Computed values

- AuMg₄ (space group I4/mmm, #139): DFT (r2SCAN) (remark: without LO-TO splitting) highest Γ-point phonon frequency 279 cm⁻¹
- Mg5S4Te (space group I-4m2), +2.25% biaxial strain in the (001) plane: hybrid DFT (HSE06) (remark: without LO-TO splitting) highest Γ-point phonon frequency 374 cm⁻¹
- WTiSiGe₃ (space group Amm2, #38): DFT (PBEsol) (remark: without LO-TO splitting) highest Γ-point phonon frequency 307 cm⁻¹
- BaCu₂GeS₃Se (space group P1, #1): DFT (PBEsol) (remark: without LO-TO splitting) highest Γ-point phonon frequency 380 cm⁻¹
- rutile VO2 (space group P42/mnm): DFT (r2SCAN) (remark: without LO-TO splitting) highest Γ-point phonon frequency 645 cm⁻¹ [experiment: VO2 (low-temperature phase, P21/c): highest zone-centre phonon = 710 cm⁻¹ (infrared-active, E perpendicular to a_m, infrared spectroscopy)]
- Ba₃SrHf₄O₁₂ (space group Amm2, #38), (001) biaxial strain, ε = +3.6%: DFT (PBEsol) (remark: without LO-TO splitting) highest Γ-point phonon frequency 786 cm⁻¹
- LaCuOTe (lanthanum copper oxytelluride) (space group P4/nmm, #129): vdW-DF2 (remark: without LO-TO splitting) highest Γ-point phonon frequency 381 cm⁻¹
- CaCuO2 (space group P4/mmm), -1% uniaxial strain along [100]: rev-vdW-DF2 (remark: without LO-TO splitting) highest Γ-point phonon frequency 626 cm⁻¹ [experiment: CaCuO2 (infinite-layer, P4/mmm): highest zone-centre phonon = 573 cm⁻¹ (film, 300 K, infrared reflectivity)]
- Zr5Ru3 (space group P4/mmm), -2.25% uniaxial strain along [110], other dimensions held: DFT (r2SCAN) (remark: without LO-TO splitting) highest Γ-point phonon frequency 255 cm⁻¹
- Hf₂Ge (space group I4/mcm, #140), uniaxial [110] strain of +1%, laterally clamped: PET-MAD-S 1.6 (machine-learned potential) (remark: without LO-TO splitting) highest Γ-point phonon frequency 231 cm⁻¹
- Ga7AlSb8 (space group R3m): DFT (r2SCAN) (remark: without LO-TO splitting) highest Γ-point phonon frequency 327 cm⁻¹
- In₂Se (indium(I) selenide) (space group Cmcm, #63): PET-OMat-S (machine-learned potential) (remark: without LO-TO splitting) highest Γ-point phonon frequency 110 cm⁻¹